First-principles data

[r2SCAN meta-GGA] Cu3Au-type Pt3Cr, (001) in-plane biaxial strain of +0.75%: magnetization M = 0.8 μ_B/atom [measured: Pt3Cr (Pm-3m): net moment 0.63 μB/atom (from the magnetisation, on an annealed alloy)]
[r2SCAN meta-GGA] Sc2LaNi (space group P4mm): calculated electronic band gap = 0.0 eV
[PBEsol+D3(BJ)] KMgCuS2 (space group P2/c): calculated minimum direct band gap = 2.503 eV
[SevenNet-0 (machine-learned potential)] NiCoNbSi2 (space group No. 22) (remark: doubtful: it relaxed to a cell whose proportions differ from the given one's by over 8%): max. Γ phonon freq. (computed cell) = 524.4 cm-1, mixing enthalpy with respect to I4/mmm NbNi2Si2 and I4/mmm NbCo2Si2 = 10.04 meV atom⁻¹
[DFT (PBEsol)] ordered Cs0.5Rb0.5MgSb (space group No. 99): CBM effective mass = 0.28 m_0
[revTPSS] inverse perovskite PbBa3O (space group No. 221): formation energy from the elements = -1.4 eV per atom
[PET-OMAD-S (machine-learned potential)] Al3CuWNb (space group No. 160): elastic modulus C44 = 93.98 GPa, Poisson's ratio (Voigt–Reuss–Hill average) = 0.247, polycrystalline longitudinal sound velocity = 6.046 km s⁻¹, isotropic aggregate VS = 3.505 km s⁻¹, ΘD (elastic) = 477.1 K
[r2SCAN meta-GGA] ordered In0.5Ga0.5Sb0.5As0.5 (space group No. 156) (remark: without LO-TO splitting): highest optical phonon frequency at Γ = 250 cm-1
[HSE06 hybrid DFT] BiRb2SbO4 (space group No. 5), -3% strain applied along the [100] axis: calculated electronic band gap = 3.1 eV
[r2SCAN+D3(BJ)] BeSe (space group No. 129), +1% strain applied along the [100] axis: cell volume per atom = 19 Å³ per atom
[HISS+SOC] CdZn6S7 (space group R3m): calculated minimum direct band gap = 3.316 eV
[MS1] SnHgAg2Se4 (space group No. 121): cell volume per atom = 28 Å³ per atom [measured: SnHgAg2Se4 (Pmn21): volume 27.13 Å³/atom (diffraction)]
[GW (G₀W₀@r2SCAN)] ordered MgS0.5Te0.5 (space group No. 156): calculated minimum direct band gap = 3.163 eV
[DFT (PBEsol)] NiTiTa2 (space group No. 99): cell volume per atom = 16 Å³ per atom
[r2SCAN+D3(BJ)-ATM] MgZnHgO3 (space group P2/m): formation energy from the elements = -1.6 eV per atom
[r2SCAN+SOC] ordered Zr0.5Ti0.5TaSi (space group No. 8): cell volume per atom = 17 Å³ per atom
[DFT (PBEsol)] ZnTe, +1.5% strain applied along the [111] axis: minimum optical phonon frequency ω_min at the Γ point (imaginary modes negative) = 176.4 cm-1, mean phonon thermal conductivity κph at a temperature of 300 K = 20.83 W/(m·K), phonon thermal conductivity perpendicular to the c-axis at 300 K = 20.84 W/(m·K), κph ∥ c at 300 K = 20.80 W/(m·K), direction-averaged lattice contribution to the thermal conductivity at 300 K with every element isotopically pure = 21.88 W/(m·K) [measured: unstrained ZnTe (F-43m): thermal conductivity 18 W/(m K) (300 K), thermal conductivity 0.18 W/(cm K) (300 K, lattice part)]
[DFT (PBEsol)] SnAlSeS (space group No. 46): bulk modulus = 40 GPa
[r2SCAN meta-GGA] ringwoodite (Mg2SiO4): calculated minimum direct band gap = 5.987 eV [measured: Mg2SiO4 (forsterite, Pnma): band gap 8.7 eV (300 K, normal-incidence specular reflectance)]
[r2SCAN meta-GGA] CuAlTi2 (space group No. 123) (remark: doubtful: a missing or small moment may come from starting with too little spin, or none; without LO-TO splitting): highest optical phonon frequency at Γ = 368 cm-1
[DFT-LDA] OsK2O2Br2Cl2 (space group No. 69): calculated electronic band gap = 1.5 eV
[r2SCAN meta-GGA] ordered AlSi0.75Ge0.25P (space group No. 8): static dielectric constant ε0 = 11
[HSE06 hybrid DFT] Al3B2As5 (space group No. 160), (10-10) in-plane biaxial strain of +1.2%: lattice constant c = 47.49 angstrom, density = 4.077 g/cm³, mean distance to the closest neighbouring atom = 2.249 angstrom, shortest B–X distance (X in the first shell) = 2.078 angstrom, d_max from B to its first coordination shell = 2.282 angstrom, lattice strain perpendicular to the (10-10) planes = -0.635 %
[PET-OMat-S (machine-learned potential)] BaKSb (space group No. 216): minimum optical phonon frequency ω_min at the Γ point (imaginary modes negative) = 89.23 cm-1
[HSE06+D3(BJ)] In3ScSe6 (space group No. 160): calculated electronic band gap = 0.9 eV
[r2SCAN meta-GGA] BiAuS2 (space group No. 166), (0001) in-plane biaxial strain of -1.5%: unit-cell parameter a = 4.156 angstrom, lattice constant c = 22.49 angstrom, density = 6.961 g/cm³, mean distance to the closest neighbouring atom = 2.408 angstrom, shortest Bi–X distance (X in the first shell) = 2.818 angstrom, d_max from Bi to its first coordination shell = 2.818 angstrom
[GAM] Sc2SrTe4 (space group No. 10): isotropic aggregate VS = 1.965 km s⁻¹, ΘD (elastic) = 197.1 K
[r2SCAN meta-GGA] ZnNiTe (space group No. 129): DOS near EF (about ±0.2 eV) = 0.201 states/eV per atom, orientationally averaged unscreened plasma frequency = 1.891 eV, ħω_p,ab = 1.869 eV, intraband plasma frequency ωp (E ∥ c) = 1.933 eV, bulk resistivity × MFP, directional mean = 52.63 10⁻¹⁶ Ω m², bulk resistivity × MFP, basal plane = 54.48 10⁻¹⁶ Ω m²
[r2SCAN meta-GGA] BiMg3ClI2 (space group No. 6): mean bond length between the Mg site and its 4 nearest neighbours = 2.749 angstrom
[DFT-LDA] BaCa4Cd (space group P4/mmm): DOS near EF (about ±0.2 eV) = 1.140 states/eV per atom
[r2SCAN+SOC] HgCu2SiS4 (space group No. 7), +4.5% [001]/[010] shear strain: calculated electronic band gap = 1.0 eV
[DFT (PBEsol)] SnCdK2S4 (space group No. 121): elastic modulus C13 = 8.64 GPa, elastic modulus C33 = 86.95 GPa, elastic modulus C44 = 9.26 GPa, Poisson's ratio (Voigt–Reuss–Hill average) = 0.266, polycrystalline longitudinal sound velocity = 3.486 km s⁻¹, isotropic aggregate VS = 1.968 km s⁻¹